First-principles data

r2SCAN+rVV10 run on Si4Ge3C (space group P-43m), -3% (001) biaxial strain finished: volume = 17.2 Å³/atom
MACE-MPA-0 (machine-learned potential) run on Ge2In2STe4 (space group Cm), at a pressure of 2 GPa finished: volume = 27.2 Å³/atom
DFT (PBEsol) run on Mo2Co (space group I4/mcm) finished: volume = 13.6 Å³/atom
r2SCAN meta-GGA run on 4H-Ge, -2% (0001) biaxial strain finished: volume = 22.1 Å³/atom [experimental value: unstrained Ge (Fd-3m): volume 22.63 Å³/atom (298 K, diffraction)]
DFT (PBE) run on MgCd2Zn2S5 (space group R3m) finished: volume = 23.0 Å³/atom
DFT (PBEsol) run on La2ReO5 (space group P4/n) finished: volume = 14.3 Å³/atom
DFT (PBE) run on PdNiSi2 (space group P21/m) finished: volume = 13.7 Å³/atom
DFT (PBE) run on β-Si3N4, at a pressure of 3 GPa finished: volume = 10.5 Å³/atom [experimental value: Si3N4 (P63/m) at ambient pressure: volume 10.39 Å³/atom (200 K, diffraction)]